tetragonal Fe2MnAl (I4/mmm, no. 139) was studied in DFT-r2SCAN, where its formation energy per atom equals -0.10 eV atom⁻¹.
Within DFT-r2SCAN, rhombohedral LiCaH3 (R-3c, no. 167) is found to have a formation energy per atom of -0.57 eV atom⁻¹.
tetragonal RbNaO (P4/nmm, no. 129) was studied in r2SCAN+rVV10, where its bulk modulus equals 43 GPa.
Within r2SCAN+rVV10, Ti3TaC3O2 (P3m1) is found to have a formation energy per atom of -1.67 eV atom⁻¹.
Measurements on Na14Mn2O9 (P-3) find a volume of 14.41 Å³/atom (diffraction). Na14Mn2O9 (P-3) was studied in DFT-r2SCAN, where its volume per atom equals 14.0 A^3/atom.
Within DFT-PBE, tetragonal Rb3SnF5 (I4cm, no. 108) is found to have a magnetic moment per atom of 0.00 μB/atom.
Within DFT-PBE, TiCrFe4Si2 (I41/amd) is found to have a volume per atom of 11.2 A^3/atom.
SrBe(OH)4 (C2) was studied in r2SCAN+rVV10, an upper bound, where its stabilisation energy of the polar phase relative to the non-polar reference equals 9.2 meV atom⁻¹ and its energy barrier for polarization reversal equals 376.9 meV atom⁻¹.
Within r2SCAN+rVV10, rhombohedral Ca3La2Te6 (R-3m, no. 166) is found to have a magnetic moment per atom of 0.00 μB/atom.
Ru3Rh4B3 (P63mc) was studied in DFT-r2SCAN, where its volume per atom equals 11.5 A^3/atom.
Within r2SCAN+rVV10, Cs3BiSb6 (R3c) is found to have a magnetic moment per atom of 0.00 μB/atom.
rhombohedral K2HfZr3O9 (R3m, no. 160) was studied in DFT-r2SCAN, where its volume per atom equals 15.2 A^3/atom.